Computed values

Formula  Symmetry  Theory  V/N [Å³ per atom]  observed
Th₇Rh₃  P6₃mc, hexagonal  optB86b-vdW  27  volume = 27.40 Å³/atom (diffraction)
ZB indium monophosphide  -  HSE06  26  volume = 25.27 Å³/atom (diffraction)
orthorhombic PdS2  Pbca  r2SCAN0  20  volume = 18.99 Å³/atom (diffraction)
Na₂SO₃ (disodium sulfite)  P3̄, trigonal  SCAN  13  volume = 13.10 Å³/atom (diffraction)
NaGe3P3  Pmc21  optB88-vdW  23  volume = 22.51 Å³/atom (93 K, diffraction)
wurtz-stannite CZSiS  -  r2SCAN+D3  18  volume = 18.26 Å³/atom (296 K, diffraction)
VMoO₅ (vanadyl molybdate)  P4/n, tetragonal  vdW-DF3-opt2  13  volume = 13.30 Å³/atom (diffraction)
huntite-type gadolinium ferroborate  -  AM05  10  volume = 9.87 Å³/atom (297 K, diffraction)